With GGA-PBE, we obtain for a Pb-on-In substitution (site 6 of 6) in monoclinic In₆P₅Sb (space group Pm) (1 of 12 replaced) a unit-cell edge length a of 7.484 Å, a b-axis lattice constant of 4.332 Å, a unit-cell parameter c of 10.56 Å, an average bond length at the dopant site (4 nearest neighbors) of 2.735 Å and a volumetric strain based on volume per atom of 1.936 %. Calculations on a neutral Ge monovacancy (site 5 of 6) in trigonal Ge₃C (space group P3m1) (32-site supercell) with GGA-PBEsol yield a density of states within about 0.4 eV of the Fermi energy of 0.216 states/eV per atom. Calculations on the (110) surface plane of CsCl-type ruthenium monosilicide (space group Pm3̄m) (12.4-Å-thick slab) with RPBE yield a calculated band gap Eg of 0.00 eV. When bulk RuSi (P213) is measured, the band gap is 0.31 eV (activated resistivity). With GGA-PBE, we obtain for the (101̄0) surface plane of trigonal WVN₂ (space group P3̄m1) (7.3-Å-thick slab) a mean NN distance of 2.046 Å, an extent of the slab's atomic coordinates along the surface normal of 6.125 Å and a separation of the closest pair of atoms of 1.995 Å. Calculations on Ru2Ir (space group P-3m1) with GGA-PBEsol yield a calculated band gap Eg of 0.00 eV. With GGA-PBEsol, we obtain for the (100) surface of Ti5NbN6 (space group C2/m) (13.5 Å film) a WF of 3.35 eV. Calculations on the (101̄0) surface plane of epsilon-tantalum mononitride (space group P6̄2m) (15.1-Å-thick slab) with r²SCAN (remark: doubtful: it includes the strain energy of another functional's geometry) yield a specific surface energy of 3.54 J/m^2. With r²SCAN, we obtain for a thin (100)-oriented layer of TiMoSi₂ (slab thickness of about 8 Å, indexed in the ordered cell, Ti atoms nearest the surface replaced with Hf) a density of states within about 0.2 eV of the Fermi energy of 0.571 states/eV per atom.